Task: estimate the rev-vdW-DF2 result for FeAs4 (C2/m) (remark: doubtful: it includes the strain energy of another functional's geometry).
Answer: formation energy -0.1 eV/atom

Q: What does PBEsol give for SrLa$_2$ (P$\bar{3}$m1)?
A: The formation energy is 0.1 eV/atom.

Q: What does r²SCAN give for ZrTi$_2$GeO$_8$ (Cmm2)?
A: The formation energy is -3.0 eV/atom.

Q: What does HSE06 give for LaPdSi$_2$ (Cmcm)?
A: The formation energy is -1.0 eV/atom.

Q: What does BEEF-vdW give for ordered Ta$_{0.75}$Nb$_{0.25}$Cr$_2$ (P$\bar{4}$m2) (remark: doubtful: it includes the strain energy of another functional's geometry)?
A: The formation energy is -0.1 eV/atom.

Q: What does r²SCAN give for InAl$_3$N$_2$P$_2$ (P3m1)?
A: The formation energy is -0.5 eV/atom.

Q: What does r²SCAN give for VCr$_4$Ir$_5$ (P4/mmm)?
A: The formation energy is -0.1 eV/atom.

Task: estimate the PBEsol result for Ti$_3$Mn$_4$Cr (Im$\bar{3}$m).
Answer: formation energy -0.2 eV/atom

Q: What does PBEsol give for Cd$_5$HgTe$_6$ (P31m)?
A: The formation energy is -0.3 eV/atom.

Task: estimate the rVV10 result for SrCaMg8Ge6 (I4/mmm) (remark: doubtful: it includes the strain energy of another functional's geometry).
Answer: formation energy -0.3 eV/atom

Q: What does r2SCAN+rVV10 give for MnAu$_6$Ag$_2$ (C2/m) (remark: doubtful: it includes the strain energy of another functional's geometry)?
A: The formation energy is -0.1 eV/atom.

Task: estimate the r²SCAN result for Zr$_2$TiGe$_2$ (P4/mbm).
Answer: formation energy -0.8 eV/atom

Q: What does PBEsol give for CrMoPt$_2$Ni$_{12}$ (Cmmm)?
A: The formation energy is 0.0 eV/atom.

Task: estimate the r²SCAN result for Ti2TaMoPt4Al8 (Fmm2).
Answer: formation energy -0.5 eV/atom

Q: What does HSE06 give for La$_2$PtPd$_2$ (Immm) (remark: doubtful: it includes the strain energy of another functional's geometry)?
A: The formation energy is -1.1 eV/atom.

Q: What does LDA give for TiPtGa (P6$_3$/mmc) (remark: doubtful: it includes the strain energy of another functional's geometry)?
A: The formation energy is -0.9 eV/atom.

Task: estimate the PET-OMAD-S (machine-learned potential) result for CaMgAl$_4$ (F$\bar{4}$3m).
Answer: formation energy -0.2 eV/atom

Q: What does r²SCAN give for Ti$_4$Ag$_3$ (I4/mmm)?
A: The formation energy is -0.1 eV/atom.

Q: What does r2SCAN-L give for Sr2PdCuAs2 (P-6m2) (remark: doubtful: it includes the strain energy of another functional's geometry)?
A: The formation energy is -1.0 eV/atom.

Task: estimate the rVV10 result for a two-dimensional structure of MgB$_2$F$_8$ (C2/m) (thickness 1 layer).
Answer: formation energy -3.1 eV/atom

Task: estimate the MACE-MPA-0 (machine-learned potential) result for Zr$_2$Ti$_4$CrN$_7$ (I4/mmm) (remark: not the ground state).
Answer: formation energy -1.5 eV/atom

Q: What does HSE06+D3(BJ) give for TiSnSe$_4$ (P2/c)?
A: The formation energy is -0.8 eV/atom.

Q: What does PBEsol give for Rb$_3$Na$_2$AuSb$_2$ (R$\bar{3}$m)?
A: The formation energy is -0.4 eV/atom.

Q: What does PET-OMAD-S (machine-learned potential) give for AlIn5P2As3Sb (Pm)?
A: The formation energy is -0.2 eV/atom.

Q: What does r2SCAN+rVV10 give for Ba3AlO (Pm-3m)?
A: The formation energy is -1.2 eV/atom.

When FeCr2S4 (Fd-3m) is measured, the formation enthalpy is -488 kJ/mol (at 298 K, by galvanic cell measurements).
Q: What does r²SCAN give for FeCr2S4 (C2/m)?
A: The formation energy is -0.6 eV/atom.

Task: estimate the optB88-vdW result for SrGeF$_6$ (R$\bar{3}$m).
Answer: formation energy -3.3 eV/atom

Task: estimate the PBEsol result for VWGe$_4$ (P4/mmm).
Answer: formation energy -0.1 eV/atom

Task: estimate the PBEsol result for TiTa$_5$W$_6$ (Immm).
Answer: formation energy -0.1 eV/atom

Task: estimate the r2SCAN+SOC result for Zr$_3$Nb$_2$N$_5$ (C2/m).
Answer: formation energy -1.6 eV/atom

Q: What does r²SCAN give for Mg$_4$ZnHg$_3$F$_8$ (R$\bar{3}$m)?
A: The formation energy is -2.7 eV/atom.

Q: What does HSE06 give for In3GaV4O16 (C2)?
A: The formation energy is -2.1 eV/atom.